DFT results

MgBi2I2 in #166 by rev-vdW-DF2 => formation energy per atom -0.58 eV per atom
Ag2TaHf3 in #99 by DFT-r2SCAN => formation energy per atom 0.04 eV per atom
Zr3Ga7N9 in #156 by DFT-r2SCAN => formation energy per atom -0.97 eV per atom
ordered LaOBr0.25Cl0.75 in #99 by DFT-r2SCAN => formation energy per atom -3.45 eV per atom
GaOBr in #59 by r2SCAN+rVV10 => formation energy per atom -1.54 eV per atom
AlSr2Li3 in #194 by DFT-PBE => formation energy per atom -0.07 eV per atom
RhZrP in #62 by DFT-r2SCAN => formation energy per atom -1.40 eV per atom
Zr2SI2 in #166 by r2SCAN+rVV10 => formation energy per atom -1.32 eV per atom
Cu3KS2 in #12 by DFT-r2SCAN => formation energy per atom -0.57 eV per atom
WNa2O4 in #15 by PBE0 => formation energy per atom -2.14 eV per atom; vs experiment: WNa2O4 (Fd-3m): formation enthalpy -1545 kJ/mol (reaction calorimetry)
GaPtSr2Ge2 in #156 by r2SCAN+rVV10 => formation energy per atom -0.79 eV per atom
CaK2GeCl6 in #225 by r2SCAN+rVV10 => formation energy per atom -1.99 eV per atom